Calculated properties

formula, space group, functional, remark, formation energy [eV per atom], observed
GaAlBi2, I-42d, LDA, doubtful: it includes the strain energy of another functional's geometry, 0.1, -
Ti₂RuNiBi₂, I4̄2d, LDA, doubtful: it includes the strain energy of another functional's geometry, -0.2, -
Bi₂Se₂ICl, Pmn2₁, LDA, doubtful: it includes the strain energy of another functional's geometry, -0.6, -
Cu₄ZnAl, C2/m, GGA-PBEsol, -, -0.1, -
Hf₃NiO, Cmcm, r²SCAN, -, -1.4, -
VW₃B₈, P6/mmm, RPA@r²SCAN, -, -0.2, -
Hf₃ZrNi₄Ge₄, Pm, GGA-PBEsol, -, -0.8, -
AgAl₃, P4/nmm, PET-MAD-S 1.6 (machine-learned potential), -, 0.0, -
NaLi₃S₄, C222, MACE-MPA-0 (machine-learned potential), -, -0.9, -
Sr3Cu2Ga7, C2/m, optB88-vdW, doubtful: it includes the strain energy of another functional's geometry, -0.4, -
SnGe₇Si₄, Pm, AM05, -, 0.0, -
rhombohedral lanthanum orthoferrite, -, WC, doubtful: it includes the strain energy of another functional's geometry, -2.5, LaFeO3 (Pnma): formation enthalpy -1374 kJ/mol (298 K)